DFT results

HSE06+D3 run on LuOAt [P4/nmm] finished: volume = 22.8 Å³ per atom
r²SCAN+rVV10 run on CsCuHfBr6 [P1] finished: volume = 31.3 Å³ per atom
DFT-r2SCAN run on W12HgC11 [P-6m2] finished: volume = 11.0 Å³ per atom
optB86b-vdW run on gamma-SnF2 [P41212] finished: volume = 17.8 Å³ per atom; vs expt.: SnF2 (P212121): volume = 18.11 Å³/atom (diffraction)
DFT-r2SCAN run on Os6B6H [P31m], no spin finished: volume = 9.8 Å³ per atom
DFT-r2SCAN run on Hf2IrGa8 [P4/mmm] finished: volume = 16.9 Å³ per atom
DFT-r2SCAN run on NiIr2Zn [P4/mmm] finished: volume = 13.2 Å³ per atom
r²SCAN+rVV10 run on Tl2Sn2S3 [C2/c] finished: volume = 27.3 Å³ per atom
DFT-PBE run on CsLiZr2S4 [R-3m] finished: volume = 21.4 Å³ per atom
DFT-r2SCAN run on Gd2Ni2Al [Immm] finished: volume = 18.9 Å³ per atom
DFT-PBE run on Zr5Al2C6 [P-3m1] finished: volume = 13.2 Å³ per atom
r²SCAN+rVV10 run on TlCu3O2 [P-3m1] finished: volume = 15.2 Å³ per atom
DFT-r2SCAN run on B1 NaH finished: volume = 13.6 Å³ per atom; vs expt.: volume = 14.53 Å³/atom (diffraction)
r²SCAN+rVV10 run on Cd3(OH)6·2H2O [P2/m] finished: volume = 9.2 Å³ per atom
r²SCAN+rVV10 run on CsTlCl3 [Fm-3m] finished: volume = 33.8 Å³ per atom
r²SCAN+D4 run on TaCu3Po2Te2 [Cmm2] finished: volume = 26.8 Å³ per atom